DFT results

Formula, Symmetry, Case, Functional, Cell volume per atom [Å³ per atom], measured
NiAs-type SnCu, P63/mmc, +1% uniaxial strain along [0001], DFT (PBEsol), 18.4, unstrained SnCu (P63/mmc): volume = 19.33 Å³/atom (diffraction)
SrZn2As2, P-3m1, -, rVV10, 23.3, -